Compound & Symmetry & Case & Functional & Remark & Result & measured \\
\hline
NbVN & P4/nmm & - & DFT-PBEsol & - & electron-phonon resistivity at 300 K 17.9 micro-ohm cm & - \\
Sn2AsS & R-3m & -3.6% uniaxial strain along [11-20] & DFT-r2SCAN & - & minimum optical phonon frequency ω_min at the Γ point (imaginary modes negative) -50.96 1/cm & - \\
SrAuZn & Imma & - & MS-B86bl & - & theoretical band-gap energy 0.00 eV & - \\
TiHfSSe3 & P3m1 & under 1.5 GPa pressure & r²SCAN+rVV10 & - & a-axis length 3.599 Å; lattice constant c 11.81 Å; mass density 6.208 g/cm³; nearest-neighbor distance averaged over all atoms 2.559 Å; min. Se–1NN distance 2.557 Å; distance from Se to its farthest first-shell neighbor 2.645 Å & - \\
HfPdAgAl & F-43m & - & DFT-HSE06 & - & D(E) averaged from about 0.2 eV below to about 0.2 eV above EF 0.290 states/eV per atom; Fermi-surface average of vF 6.512 10⁵ m/s; Hill-averaged shear modulus GH 30.68 GPa; Young's modulus (Voigt–Reuss–Hill average) 85.99 GPa; c11 161.4 GPa; c12 137.6 GPa & - \\
Au3Ni2In & P-6m2 & - & DFT-r2SCAN & - & formation energy from the elements 0.13 eV per atom & - \\
NiBi2 & C2/m & under 1 GPa pressure & DFT-r2SCAN & - & a-axis length 12.89 Å; cell parameter along the b axis 4.043 Å; lattice constant c 5.522 Å; mass density 11.18 g/cm³; nearest-neighbor distance averaged over all atoms 2.678 Å; min. Bi–1NN distance 2.713 Å & - \\
CaFe2Si2 & I4/mmm & -2% [100] uniaxial strain & DFT (LDA) & - & D(E) averaged from about 0.2 eV below to about 0.2 eV above EF 0.921 states/eV per atom; spin polarization P close to the Fermi level -54.91 %; largest single-site spin moment (m_max) 1.375 μB & - \\
GaN & - & +2.4% [1-100] uniaxial strain & DFT-PBEsol & - & energy difference ΔE with respect to the unstrained lattice 5.723 meV atom⁻¹; stress along the uniaxial loading direction (positive for tension) 6.833 GPa & - \\
CrTiTaC3 & Imm2 & - & AM05 & - & D(E) averaged from about 0.4 eV below to about 0.4 eV above EF 0.521 states/eV per atom; spin polarization P close to the Fermi level 35.60 %; largest single-site spin moment (m_max) 1.678 μB & - \\
BaSr2NiO4 & C2/c & - & DFT-PBEsol & - & CBM effective mass 2.04 m₀ & - \\
FrBr2 & C2/m & - & PET-MAD-S 1.6 (machine-learned potential) & - & average volume per atom 43.6 Å³ per atom & - \\
AgLiMgO2 & C2/m & - & DFT-PBEsol & - & theoretical minimum vertical band gap 0.912 eV & - \\
Ag6BiSb & Pmm2 & - & DFT-HSE06 & - & formation energy from the elements 0.00 eV per atom & - \\
GaAsO4 & C222_1 & - & r²SCAN-L & - & average volume per atom 14.5 Å³ per atom & GaAsO4 (P3121): volume 13.63 Å³/atom (293 K, diffraction) \\
Li2GeSe3 & Imm2 & (001) biaxial strain, ε = -1% & DFT-PBEsol & without LO-TO splitting & highest phonon wavenumber at q = 0 (without LO–TO splitting) 370 1/cm & - \\
MnCo2Ni2 & C2/m & - & HISS & - & theoretical band-gap energy 0.00 eV & - \\
KLiCdS2 & P3m1 & - & HSEsol & - & theoretical minimum vertical band gap 2.567 eV & - \\
AgCu3O2 & P2 & - & DFT-PBEsol & - & formation energy from the elements -0.31 eV per atom & - \\
SiS2 & I4/mcm & - & DFT-r2SCAN & - & mass density 2.802 g/cm³; nearest-neighbor distance averaged over all atoms 2.318 Å; a-axis length 5.751 Å; lattice constant c 6.609 Å; average distance from the Si site to its 8 nearest neighbors 2.803 Å & SiS2 (orthorhombic, Ibam): density 2.02 g/cm³ \\
La2Fe2Al2C & C2/m & - & HSE12s & without LO-TO splitting & highest phonon wavenumber at q = 0 (without LO–TO splitting) 749 1/cm & - \\
K2GeSeTe & P2_1/m & - & BLYP & - & theoretical band-gap energy 0.87 eV & - \\
Sc2PbSnO6 & R3 & - & DFT-PBEsol & without LO-TO splitting & highest phonon wavenumber at q = 0 (without LO–TO splitting) 654 1/cm & - \\
BaIrNiCu & R3m & (0001) biaxial strain, ε = +0.8% & DFT-r2SCAN & - & theoretical band-gap energy 0.00 eV & - \\